Simulation summary

With DFT (PBE), we obtain for ScAlNb2O8 in Cm (on the lattice of LuAlNb2O8) an effective mass of electrons of 1.26 m_0. Experimentally, unstrained TiO2 (anatase, I41/amd) has an electron mass of 1 m_e (approximate). With GFN1-xTB (tight binding), we obtain for TiO2(B) in C2/m (-1.5% biaxial strain in the (001) plane) (remark: doubtful) an effective mass of electrons of 2.27 m_0. With DFT (r2SCAN), we obtain for monoclinic Sc3InAlN5 in Cm (+2.4% biaxial strain in the (100) plane) an effective mass of electrons of 0.50 m_0. When Ga2O3 (alpha (corundum, rhombohedral), R-3c) is measured, the electron mass is 0.297 m_e (film, in the basal plane, infrared ellipsometry). With AM05, we obtain for α-gallia (+1% uniaxial strain along [0001]) an effective mass of electrons of 0.23 m_0. With DFT (PBEsol), we obtain for hexagonal GaNbC2 in P63mc (+3% biaxial strain in the (11-20) plane) (remark: doubtful: the gap is so narrow that the bands may be inverted) an effective mass of electrons of 0.33 m_0. Calculations on delafossite CuRhO2 in R-3m (-1.6% uniaxial strain along [1-100]) with optB88-vdW (remark: doubtful) yield an effective mass of electrons of 0.54 m_0. With DFT (r2SCAN), we obtain for monoclinic Cd4ZnHgTe6 in Pm (+2.25% uniaxial strain along [010]) an effective mass of electrons of 0.07 m_0. With revPBE, we obtain for monoclinic MgHg3S3Se in Pm (remark: doubtful: the gap is so narrow that the bands may be inverted) an effective mass of electrons of 0.05 m_0. With DFT (PBEsol), we obtain for tetragonal Li2BaTa2O7 in I4/mmm (+1.5% uniaxial strain along [110]) an effective mass of electrons of 0.42 m_0. Calculations on orthorhombic GeSn3O8 in Pmmm with PBE+U yield an effective mass of electrons of 0.16 m_0. With DFT (LDA), we obtain for tetragonal scandium orthotantalate in P-4m2 (at 5 GPa) (remark: doubtful) an effective mass of electrons of 0.61 m_0. With DFT (PBE), we obtain for orthorhombic MgSnSiO5 in Amm2 (+2.4% uniaxial strain along [001]) an effective mass of electrons of 0.33 m_0. Calculations on rhombohedral ZnTlGaO4 in R3m with DFT (PBEsol) yield an effective mass of electrons of 0.12 m_0. Calculations on hexagonal lithium niobite in P63/mmc (-2.4% uniaxial strain along [0001]) with DFT (PBE) yield an effective mass of electrons of 1.62 m_0. Calculations on Ga3Al2BN6 in Cm (at 6 GPa) with DFT (PBEsol) yield an effective mass of electrons of 0.29 m_0. With TPSS, we obtain for Sr2HfTiO6 in P4/mmm (remark: doubtful) an effective mass of electrons of 0.67 m_0. With DFT (PBEsol), we obtain for Zn3S2Se in P3m1 (at 1.5 GPa) an effective mass of electrons of 0.15 m_0. Calculations on rhombohedral LiCoOSe in R3m (at 1.5 GPa) with DFT (r2SCAN) yield an effective mass of electrons of 2.12 m_0. With DFT (PBE), we obtain for monoclinic NaP2BiSe6 in P21 (remark: doubtful: the k-points may have missed a band edge, or a crossing of bands) an effective mass of electrons of 1.33 m_0. With GFN1-xTB (tight binding), we obtain for TiS3 in P21/m (-1.5% biaxial strain in the (001) plane) an effective mass of electrons of 0.37 m_0. Calculations on spinel CdY2Se4 in Fd-3m (+0.75% shear strain between [110] and [001]) with GLLB-SC yield an effective mass of electrons of 0.20 m_0. Calculations on monoclinic Li2AsPS6 in Cm (+3% biaxial strain in the (100) plane, other dimensions held) with GLLB-SC yield an effective mass of electrons of 2.52 m_0. Calculations on InLi3H8N4 in I-4 with revTPSS yield an effective mass of electrons of 1.15 m_0. Calculations on monoclinic Sc2TaNbO8 in P2 (+2.25% shear strain between [010] and [100]) with DFT (LDA) yield an effective mass of electrons of 1.91 m_0. With DFT (PBEsol), we obtain for cubic perovskite caesium cadmium fluoride an effective mass of electrons of 0.40 m_0. Calculations on monoclinic Ta3VO10 in Pm (at 5 GPa) with optB88-vdW+U (remark: doubtful) yield an effective mass of electrons of 1.68 m_0. Calculations on trigonal TiSiC2 in P3m1 (-1.2% biaxial strain in the (0001) plane) with DFT (PBE) (remark: doubtful) yield an effective mass of electrons of 0.33 m_0. With DFT (r2SCAN), we obtain for monoclinic ScInN2 in C2/m (+1.5% biaxial strain in the (001) plane) an effective mass of electrons of 0.19 m_0. Calculations on trigonal Na2CuBr3 in P-3m1 with PBE+D3(BJ) yield an effective mass of electrons of 0.28 m_0. Calculations on trigonal HfSnS2Se2 in P3m1 (-3% biaxial strain in the (0001) plane) with DFT (PBEsol) yield an effective mass of electrons of 0.39 m_0. Calculations on orthorhombic disodium metasilicate in Cmc21 (-1.2% biaxial strain in the (010) plane) with PBEsol+D3 yield an effective mass of electrons of 0.47 m_0. With DFT (r2SCAN), we obtain for B-Ta2O5 in C2/c (-1.2% biaxial strain in the (001) plane) an effective mass of electrons of 1.63 m_0.